Calculated properties

Crystal  Space group  Case  observed  Method  Remark  Result
rock-salt TaC  -  uniaxial strain ε = +1.6% along [110]  unstrained TaC (Fm-3m): volume 11.04 Å³/atom (diffraction)  MACE-MPA-0 (machine-learned potential)  -  mean atomic volume 11.2 Å3/atom
cubic RhPt₃  Pm-3m, no. 221  (001) in-plane biaxial strain of +1.2%  -  HISS  -  theoretical E_gap 0.00 eV
In4SbSe3  I4/mmm  +0.5% biaxial strain in the (001) plane  -  r²SCAN  -  relative change in the (001) interplanar spacing -0.369 %
RhBiSe  P213  +2% biaxial strain in the (111) plane  -  GGA-PBEsol  -  mean atomic volume 21.1 Å3/atom
corundum-type In₂O₃  R-3c, no. 167  uniaxial strain ∥ [1-100]: -4.5%, transverse dimensions constant  unstrained In2O3 (Ia-3): band gap 2.6 eV  BLYP  -  theoretical Eg^dir 1.468 eV
cubic Pb₃GeO  Pm-3m, no. 221  -  -  r²SCAN  doubtful  near-Fermi-level density of states (DOS, window half-width ≈ 0.2 eV) 0.245 states/eV per atom
rhombohedral Y₂IrPd₃  R-3m, no. 166  -  -  r²SCAN+rVV10  -  mean atomic volume 18.2 Å3/atom
orthorhombic LiGa₃  Cmmm, no. 65  -  -  AM05  -  near-Fermi-level density of states (DOS, window half-width ≈ 0.2 eV) 0.339 states/eV per atom; mean carrier speed at the Fermi energy 11.53 10⁵ m/s